Computed values

[GGA-PBEsol] antiperovskite Fe3ZnC: average DOS within approximately ±0.4 eV of the Fermi level = 0.868 states/eV per atom, spin polarization near the Fermi level = -47.84 %, maximum site-projected spin moment = 1.478 μ_B
[r²SCAN] CaBrCl [No. 10], (110)-oriented surface, film thickness 3.5 Å: surface formation energy = 0.34 J/m^2
[GGA-PBEsol] FeSnAs [Pmn21], (100) surface, 6.0 Å film (remark: doubtful): avg. NN distance r_NN = 2.300 Å, film thickness (nucleus to nucleus) = 4.241 Å, shortest interatomic distance d_min = 2.176 Å
[HSE] Sr2Ca2Bi2O [No. 44]: computed bandgap = 1.38 eV
[GGA-PBE] MgZnF4 [P-421m], (100) surface, 9.5 Å film: valence band maximum below the vacuum level = 8.92 eV
[r²SCAN] FeCoNi, (010)-oriented film, thickness ≈ 9 Å, indices referred to the ordered cell: average DOS within approximately ±0.2 eV of the Fermi level = 0.890 states/eV per atom, spin polarization near the Fermi level = -71.14 %, maximum site-projected spin moment = 3.062 μ_B
[HSE06+D3(BJ)-ATM] TiVO4 [No. 31], (010)-oriented surface, film thickness 11.1 Å: computed bandgap = 0.00 eV
[GGA-PBE] TaTi3Si4 [No. 47]: average DOS within approximately ±0.4 eV of the Fermi level = 0.607 states/eV per atom
[r²SCAN] InGaAlN3 [No. 44], neutral v_{In}, 30-atom supercell, referenced to the pure elements (remark: doubtful: it includes the strain energy of another functional's geometry): formation enthalpy = 5.60 eV
[rSCAN] MgHfB4 [Pmmm]: average DOS within approximately ±0.4 eV of the Fermi level = 0.200 states/eV per atom
[HSE06@PBE] MgSiO3 [C2/m], (100) surface, 6.2 Å film: electron affinity χ = 2.40 eV
[r²SCAN] ThNi [No. 62]: average DOS within approximately ±0.4 eV of the Fermi level = 0.849 states/eV per atom
[PET-OMat-S (machine-learned potential)] B20 MnSi, (001)-oriented surface, film thickness 4.5 Å: surface formation energy = 2.02 J/m^2
[HSE06@PBE] PtSTe, sheet (remark: doubtful): electron affinity χ = 5.14 eV
[PBE+D3(BJ)] Ga2TeSe [No. 186], nanosheet, 4 layers thick: cleavage energy = 0.32 J/m^2
[revTPSS] Sn2GeSe6 [C2/m], sheet, 2 layers: valence band maximum below the vacuum level = 5.86 eV
[MACE-MPA-0+D3(BJ) (machine-learned potential)] SnGeS2Se2 [No. 6], nanosheet, 2 layers thick: cleavage energy = 0.41 J/m^2
[HSE06@PBE] WSSe [No. 6]: computed largest energy gap near the Fermi level = 1.281 eV, computed energy gap between occupied and unoccupied states = 1.281 eV; vs experiment: WSSe (P3m1): optical gap = 1.9 eV (film, 1 layer, 0 K, photoluminescence)
[GGA-PBE] TaNb2C3 [No. 164], neutral Ta_{Nb}, 24-atom supercell: average DOS within approximately ±0.4 eV of the Fermi level = 0.342 states/eV per atom
[BLYP] Al8As7Sb [No. 5], Sn_{As} (site 1 of 4), with 3.57% tin (remark: doubtful: the moment doesn't fit the electron count, so bands are partly filled on this k-mesh): M_tot per cell = 0.812 μ_B, maximum site-projected spin moment = 0.227 μ_B
[DFT-LDA] β-MoSi2 [No. 180], Bi_{Si}, site fraction 1/18 (remark: doubtful: it includes the strain energy of another functional's geometry): ΔE_sub = 4.40 eV
[PBE0@PBE] Pb3SnI8 [No. 10], nanosheet, number of layers: 1 (remark: doubtful: the step to a band edge, which was taken from another method's bands, may not hold here): valence band maximum below the vacuum level = 6.79 eV
[PBE0@PBE] Al2Si2O7 [C2/c], (001) surface, 8.8 Å film: electron affinity χ = 1.20 eV
[SevenNet-0 (machine-learned potential)] CrPd3Co2O6 [No. 12], (010)-oriented surface, film thickness 4.3 Å: surface formation energy = 0.74 J/m^2
[GGA-PBE] NbSiC2 [No. 186]: average DOS within approximately ±0.4 eV of the Fermi level = 0.399 states/eV per atom
[PBE+D3(BJ)] tetragonal BiOI [P4/nmm], sheet, 2 layers: computed minimum direct band gap = 1.927 eV; vs experiment: bulk BiOI (P4/nmm): smallest direct gap = 1.94 eV (298 K, optical absorption)
[MACE-MPA-0 (machine-learned potential)] LiSbTi2S6 [No. 146], neutral Li_{Ti} (site 2 of 2), 30-atom supercell, referenced to the pure elements: formation enthalpy = 2.65 eV
[GGA-PBE] YAuZn4 [No. 191], (11-20)-oriented surface, film thickness 6.6 Å: surface formation energy = 0.99 J/m^2
[GGA-PBEsol] HfZr5Au2Ag [No. 42]: average DOS within approximately ±0.2 eV of the Fermi level = 0.583 states/eV per atom
[PBEsol0] BaAg2O2 [No. 141]: computed largest energy gap near the Fermi level = 3.732 eV, computed energy gap between occupied and unoccupied states = 3.732 eV
[HSE] chalcopyrite CuAlS2 [I-42d]: computed bandgap = 3.00 eV; vs experiment: band gap = 3.5 eV (optical absorption and thermoreflectance)
[PET-OMat-S (machine-learned potential)] Ni2Ga3 [No. 164]: average volume per atom = 14.1 Å³ per atom; vs experiment: volume = 13.89 Å³/atom (diffraction)